Computed values

We ran HSE06 hybrid DFT on InGa₂AlSb₄ (Amm2, No. 38) and found that its average volume per atom is 30.5 Å3/atom. We ran HISS on GaGe₂Sb (I-42d, No. 122) and found that its average volume per atom is 25.6 Å3/atom. We ran DFT (PBEsol) on ScGaAlN₃ (P3m1, No. 156) (+0.5% strain applied along the [1-100] axis) and found that its average volume per atom is 9.7 Å3/atom. We ran r2SCAN+rVV10 on RbIn4I5 (I4/m) and found that its average volume per atom is 42.4 Å3/atom. We ran MACE-MPA-0 (machine-learned potential) on TiTaMg2 (P4/mmm) and found that its average volume per atom is 19.1 Å3/atom. When In₂MnZnF₆ (Fm-3m, No. 225) ((110) plane strained biaxially by -1%) is calculated with HSE06 hybrid DFT, the average volume per atom is 14.8 Å3/atom. When Li3NbTe4 (P-43m) is calculated with DFT (PBEsol), the average volume per atom is 34.6 Å3/atom. When KRbS (P6₃/mmc, No. 194) is calculated with MACE-MPA-0 (machine-learned potential), the average volume per atom is 32.4 Å3/atom. When Ti₃Ag₅ (Amm2, No. 38) is calculated with EAM (force field), the average volume per atom is 17.5 Å3/atom. We ran MACE-MPA-0 (machine-learned potential) on La₂NBi (P4/nmm, No. 129) and found that its average volume per atom is 27.7 Å3/atom. When Pb₄CdTe₂Se₃ (Cm, No. 8) is calculated with HSE06 hybrid DFT, the average volume per atom is 30.9 Å3/atom. When TiPt2S3Se3 (P3m1) is calculated with optB88-vdW, the average volume per atom is 21.3 Å3/atom. We ran DFT (PBEsol) on Mn2ReFeB4 (Pm) and found that its average volume per atom is 8.5 Å3/atom. We ran PET-OMat-S (machine-learned potential) on TiAu2Cu (P4/mmm) and found that its average volume per atom is 16.1 Å3/atom. We ran DFT-LDA on VCrB₂ (Amm2, No. 38) (under an applied pressure of 10 GPa) and found that its average volume per atom is 8.0 Å3/atom. When Ru₄Al₃Sn (Pmmm, No. 47) is calculated with DFT (PBEsol), the average volume per atom is 14.0 Å3/atom. We ran sX-LDA on InGa₂AlAs₄ (I-42m, No. 121) and found that its average volume per atom is 23.3 Å3/atom. We ran r2SCAN meta-GGA on Ba2AuN (R-3m) and found that its average volume per atom is 28.2 Å3/atom. We ran DFT (PBEsol) on V₄NbSi₄ (I4/m, No. 87) and found that its average volume per atom is 13.9 Å3/atom. When Ba2LaS3 (P-3m1) is calculated with MS-B86bl, the average volume per atom is 30.3 Å3/atom. We ran optB88-vdW on Zr₄InGa (C2/m, No. 12) and found that its average volume per atom is 21.7 Å3/atom. We ran HSE06 hybrid DFT on CdGeBi2 (I-42d) and found that its average volume per atom is 34.8 Å3/atom. We ran PET-OMat-S (machine-learned potential) on CdBe4S2Se3 (Imm2) and found that its average volume per atom is 18.2 Å3/atom. We ran HSE06 hybrid DFT on FeNi₄ (Immm, No. 71) ((100) plane strained biaxially by -1.5%) and found that its average volume per atom is 11.1 Å3/atom. We ran rVV10 on Sn3TeS3Se2 (Cm) and found that its average volume per atom is 26.4 Å3/atom. We ran HSE06 hybrid DFT on Cs₂AgAs (Cmcm, No. 63) and found that its average volume per atom is 37.8 Å3/atom. When osbornite (titanium nitride) ((001) plane strained biaxially by +1.5%) is calculated with DFT-LDA, the average volume per atom is 9.3 Å3/atom. Experiment gives unstrained TiN (Fm-3m) a volume of 9.51 Å³/atom (diffraction). When Co₃PtN (Pm-3m, No. 221) is calculated with r2SCAN meta-GGA, the average volume per atom is 10.9 Å3/atom. We ran DFT-LDA on MnFeB₂ (Imm2, No. 44) and found that its average volume per atom is 8.1 Å3/atom. When ZnGa₂O₄ (zinc gallate) (Imma, No. 74) is calculated with DFT (PBEsol), the average volume per atom is 10.3 Å3/atom. We ran MS0 on MgBi2HfO6 (R3) and found that its average volume per atom is 13.5 Å3/atom. When WRu₃Al₂ (P4/mmm, No. 123) ((100) plane strained biaxially by +1%) is calculated with DFT (PBEsol), the average volume per atom is 13.8 Å3/atom.